- rhombohedral ordered Mg0.5Hg0.5Se0.5Te0.5 (R3m): DFT-r2SCAN cell volume per atom 31.0 A^3/atom
- rutile-type SiO2 (110), film thickness 6.0 Å: DFT-PBE ionization energy 8.12 eV; vs observed: SiO2 (amorphous): ionisation energy 9.4 eV
- tetragonal rutile SnO2 (001), film thickness 4.8 Å: PBE0@PBE ionization energy 8.02 eV; vs observed: SnO2 (rutile, P42/mnm): ionisation energy 8.5 eV
- SiSn (Cm), neutral Sn vacancy (site 2 of 5), 30-atom cell, Si-rich: AM05 (remark: doubtful: it includes the strain energy of another functional's geometry) defect formation enthalpy ΔH_f 1.98 eV
- TiNbO4 (Cmmm), (100) surface, 6.6 Å film: DFT-PBE electronic density of states near the Fermi level (within about 0.2 eV) 0.453 states/eV per atom
- orthorhombic ordered Sn0.25Si0.25Ge0.5O2 (Pmmm): DFT (LDA) (remark: doubtful: it includes the strain energy of another functional's geometry) mixing energy relative to SnSi3O8 and SnGe3O8 in the Pmmm structure 31.20 meV atom⁻¹
- trigonal S (P3221), substitutional antimony impurity, 1 out of 27: mBJ (remark: doubtful) computed largest energy gap near the Fermi level 2.080 eV; vs observed: undoped S (orthorhombic, Fddd): band gap 2.6 eV
- rhombohedral ordered Na0.5Li0.5NbO3 (R3), neutral sodium vacancy, 40-atom supercell: DFT-PBEsol average displacement of first-nearest-neighbor atoms away from the defect site 0.065 Å, largest displacement of a host atom 0.083 Å
- triclinic Cd3Hg3Se2Te4 (P1), iodine substitutional on selenium (site 1 of 2), 1 out of 4: DFT-PBEsol ΔE_sub 0.36 eV
- monoclinic ordered Ta0.5Nb0.5MoIr2Si2 (Pm): DFT-PBE electronic density of states near the Fermi level (within about 0.4 eV) 0.510 states/eV per atom, degree of spin polarisation around E_F 2.69 %, largest on-site spin moment 0.425 μB
- orthorhombic ordered Ba0.5Sr0.5HfO3 (Cmmm), neutral oxygen vacancy (site 1 of 2), 30-atom supercell: DFT-PBE average displacement of first-nearest-neighbor atoms away from the defect site 0.007 Å, largest displacement of a host atom 0.203 Å
- tetragonal ZrTaC2 (zirconium tantalum carbide) (P4/mmm), neutral zirconium-on-tantalum antisite, 32-atom supercell: rev-vdW-DF2 electronic density of states near the Fermi level (within about 0.4 eV) 0.256 states/eV per atom
- monoclinic Hf2ZrSe4Te2 (C2/m), antimony substitutional on selenium (next to 2 Hf and 1 Zr), 25% Sb substitution: DFT (LDA) electronic density of states near the Fermi level (within about 0.4 eV) 0.379 states/eV per atom
- NaCl-type SnSe (001), film thickness 9.1 Å: DFT-HSE06 computed minimum direct band gap 0.687 eV; vs observed: bulk SnSe (orthorhombic, Pnma): smallest direct gap 1.2 eV (300 K)
- pyrite-type RhSe2, antimony substitutional on selenium, 12.5% Sb substitution: DFT-PBE cell parameter a 6.140 Å, average distance from the dopant site to its 4 nearest neighbors 2.597 Å, change in average atomic volume 2.139 %
- TiAl3-type NbGa3 (100), film thickness 3.8 Å: DFT-PBE electronic density of states near the Fermi level (within about 0.2 eV) 0.888 states/eV per atom
- orthorhombic MnCoB4 (manganese cobalt boride) (Pmm2): DFT-PBEsol computed band gap 0.00 eV
- L12 Fe3Pt: DFT-PBE (remark: doubtful) ⟨v_F⟩ 3.011 10⁵ m/s
- B20 NiSi (001), film thickness 9.0 Å: DFT-PBE specific surface energy 0.83 J/m²
- HfTiSi4 (Amm2), (010) surface, 5.4 Å film: DFT-PBEsol specific surface energy 2.26 J/m²
- zincblende GaN: PBE0@PBE computed band gap 3.39 eV; vs observed: band gap 3.28 eV (zincblende)
- In2Al3P3As2 (R3m): PET-MAD-S 1.6 (machine-learned potential) min. optical phonon freq. at Γ (imag. as negative) 42.66 cm⁻¹
- cubic ReTe2 (rhenium telluride) (Pa-3), (001) face, film thickness 6.5 Å: optB88-vdW (remark: doubtful: it includes the strain energy of another functional's geometry) specific surface energy 0.43 J/m²
- α-Ti (P63/mmc), substitutional hafnium impurity, (0001)-oriented, in-plane biaxial strain of +1.6%, 1 of 36 sites doped: DFT-PBE electronic density of states near the Fermi level (within about 0.4 eV) 1.213 states/eV per atom
- monoclinic Sc4AlGaN6 (scandium aluminum gallium nitride) (Cm): PET-OMAD-S (machine-learned potential) transverse wave speed c_T in a polycrystalline solid 5.280 km/s, Debye temperature (elastic) 798.4 K
- trigonal ordered Mg0.5Cd0.5Te (11-20) (P3m1), film thickness 6.9 Å: DFT-PBEsol mean nearest-neighbour (NN) spacing 2.751 Å, film thickness (nucleus to nucleus) 4.980 Å, shortest nearest-neighbor distance 2.721 Å
- hexagonal AgCd intermetallic (P-6m2), (11-20) face, film thickness 9.0 Å: DFT-PBE (remark: doubtful: it includes the strain energy of another functional's geometry) specific surface energy 0.66 J/m²
- Nb3Mn8Al (P3m1): DFT-PBE cell volume per atom 12.9 A^3/atom
- MgCdZnO3 (Cm), (010) surface, 5.0 Å film: HSE06@PBE ionization energy 6.91 eV
- trigonal ordered Cd0.5Zn0.5O (P3m1): DFT-PBEsol cell parameter a 3.369 Å, cell length c 5.615 Å
- cubic VNiSi (vanadium nickel silicide) (F-43m): PET-OMat-S (machine-learned potential) (remark: without LO-TO splitting) ω_max(Γ) 334 cm⁻¹
- cubic RbKPtCl6 (rubidium potassium platinum chloride) (F-43m): PET-OMat-S (machine-learned potential) E_form -1.42 eV atom⁻¹